Compound & Symmetry & System & measured & Functional & Remark & Result \\
\hline
Ge5 Sn1 Te6 & Cm, No. 8 & indium substitutional on germanium (In_Ge) (site 4 of 5), 1/15 substitution & - & HSE & - & calculated maximum gap around the Fermi energy 0.353 eV; calculated E_LUMO − E_HOMO 0.000 eV \\
Bi1 O6 Sb1 Zn2 & R-3, No. 148 & fluorine substitutional on oxygen (F_O), 1/18 substitution & - & DFT-LDA & - & calculated maximum gap around the Fermi energy 1.363 eV; calculated E_LUMO − E_HOMO 0.000 eV \\
cinnabar HgTe & - & platinum substitutional on mercury (Pt_Hg), 1/12 substitution & undoped HgTe (F-43m): band gap = 0 eV (a semimetal, at an unstated temperature) & HSE & - & calculated maximum gap around the Fermi energy 0.754 eV; calculated E_LUMO − E_HOMO 0.754 eV \\
BaSrHfZrO6 & P21 & Sc substituting for Ba, 1 in 4 & - & HSE & - & calculated maximum gap around the Fermi energy 4.572 eV; calculated E_LUMO − E_HOMO 0.661 eV; total magnetic moment per cell 1 Bohr magnetons; maximum site-projected spin moment 0.431 Bohr magnetons \\
trirutile MgBi2O6 & - & manganese substitutional on bismuth (Mn_Bi), 1/8 substitution & undoped MgBi2O6 (trirutile, P42/mnm): band gap = 1.61 eV & HSE & - & calculated maximum gap around the Fermi energy 0.669 eV; calculated E_LUMO − E_HOMO 0.669 eV; total magnetic moment per cell 2 Bohr magnetons; maximum site-projected spin moment 2.747 Bohr magnetons \\
kesterite-type Cu2ZnGeS4 & - & gold substitutional on germanium (Au_Ge), 1/5 substitution & undoped Cu2ZnGeS4 (I-4): band gap = 2.25 eV (single crystal, spectroscopic ellipsometry at room temperature) & HSE & - & calculated maximum gap around the Fermi energy 1.351 eV; calculated E_LUMO − E_HOMO 0.000 eV \\
moganite (SiO2) & - & lithium substitutional on silicon (Li_Si) (site 2 of 2), 1/18 substitution & undoped SiO2 (quartz, P3121): band gap = 9.0 eV (approximate) & HSE & - & calculated maximum gap around the Fermi energy 4.105 eV; calculated E_LUMO − E_HOMO 1.501 eV; total magnetic moment per cell 3 Bohr magnetons; maximum site-projected spin moment 0.736 Bohr magnetons \\
Mg1 Si1 Te4 Tl2 & I-42m, No. 121 & neutral tellurium vacancy (V_Te), 32-atom supercell & - & evGW@r2SCAN & - & calculated maximum gap around the Fermi energy 1.282 eV; calculated E_LUMO − E_HOMO 1.282 eV \\
ordered Cs0.5Rb0.5CaBi & P4mm, No. 99 & neutral antisite cesium on the rubidium sublattice (Cs_Rb), 24-atom supercell & - & SOGGA11-X & - & calculated maximum gap around the Fermi energy 2.879 eV; calculated E_LUMO − E_HOMO 2.879 eV \\
sodium titanium fluoride Na2TiF6 & P-31m, No. 162 & - & - & GGA-PBEsol & - & calculated maximum gap around the Fermi energy 5.024 eV; calculated E_LUMO − E_HOMO 5.024 eV \\
Rb2Zn3S4 & Ibam & neutral Zn vacancy (site 1 of 2), 36-atom cell & - & HISS & - & calculated maximum gap around the Fermi energy 3.085 eV; calculated E_LUMO − E_HOMO 0.649 eV; total magnetic moment per cell 2 Bohr magnetons; maximum site-projected spin moment 0.379 Bohr magnetons \\
beta-MoSi2 & P6222 & - & - & HSE & - & calculated maximum gap around the Fermi energy 0.569 eV; calculated E_LUMO − E_HOMO 0.569 eV \\
Rb-K-Au-Bi compound RbKAuBi & Ama2, No. 40 & - & - & DD-RSH-CAM & - & calculated maximum gap around the Fermi energy 1.513 eV; calculated E_LUMO − E_HOMO 1.513 eV \\
KLi2AcBi2 & P-3m1 & Pd substituting for Li, 1 in 8 & - & r²SCAN & - & calculated maximum gap around the Fermi energy 0.560 eV; calculated E_LUMO − E_HOMO 0.000 eV \\
Al6 As5 P1 & P-4m2, No. 115 & neutral aluminum vacancy (V_Al) (site 2 of 3), 48-atom supercell & - & HSE & doubtful: the cell, or its vacuum, may be too small for this result & calculated maximum gap around the Fermi energy 1.473 eV; calculated E_LUMO − E_HOMO 0.000 eV \\
stannite Cu2CdSiTe4 & I-42m, No. 121 & - & - & HSE & - & calculated maximum gap around the Fermi energy 1.349 eV; calculated E_LUMO − E_HOMO 1.349 eV \\
Ge1 I6 Mn2 & P-31m, No. 162 & neutral copper at an interstitial site (Cu_i), 27-atom supercell & - & DD-RSH-CAM & not the ground state; doubtful: the step to a band edge, which was taken from another method's bands, may not hold here & calculated maximum gap around the Fermi energy 2.358 eV; calculated E_LUMO − E_HOMO 1.223 eV \\
ordered CdS0.6Te0.4 & R3m, No. 160 & iodine substitutional on sulfur (I_S) (site 2 of 3), 1/12 substitution & CdS0.6Te0.4 (alloy): optical gap = 1.54 eV (film, direct allowed transition, Tauc plot) & HSE & - & calculated maximum gap around the Fermi energy 0.485 eV; calculated E_LUMO − E_HOMO 0.000 eV \\
Li2TeI6 & - & neutral Te vacancy in a sheet, 63-atom cell & - & r²SCAN & - & calculated maximum gap around the Fermi energy 0.916 eV; calculated E_LUMO − E_HOMO 0.015 eV \\
famatinite-type In0.25Ga0.75P & - & germanium substitutional on indium (Ge_In), 1/4 substitution & - & WC & - & calculated maximum gap around the Fermi energy 0.733 eV; calculated E_LUMO − E_HOMO 0.000 eV \\
trigonal GeSb4Te7 & - & zirconium substitutional on antimony (Zr_Sb) (site 2 of 2), 1/16 substitution & GeSb4Te7 (amorphous): optical gap = 0.5 eV (film, optical transmission) & HSE & - & calculated maximum gap around the Fermi energy 0.661 eV; calculated E_LUMO − E_HOMO 0.000 eV \\
magnesium vanadium hafnium oxide MgV2HfO6 & R3, No. 146 & neutral vanadium vacancy (Vac_V) (site 1 of 2), 40-atom supercell & - & HSE & - & calculated maximum gap around the Fermi energy 2.258 eV; calculated E_LUMO − E_HOMO 2.258 eV; total magnetic moment per cell 11 Bohr magnetons; maximum site-projected spin moment 1.637 Bohr magnetons \\
magnesium manganese chloride MgMn2Cl6 & C2/m, No. 12 & neutral magnesium vacancy (V_Mg), 36-atom supercell & - & DD-r2SCANH & not the ground state & calculated maximum gap around the Fermi energy 3.000 eV; calculated E_LUMO − E_HOMO 2.364 eV; total magnetic moment per cell 38 Bohr magnetons; maximum site-projected spin moment 4.648 Bohr magnetons \\
ordered In0.5Ga0.5Se0.5Te0.5 & R3m, No. 160 & - & - & HSE06+D3(BJ) & - & calculated maximum gap around the Fermi energy 0.637 eV; calculated E_LUMO − E_HOMO 0.637 eV \\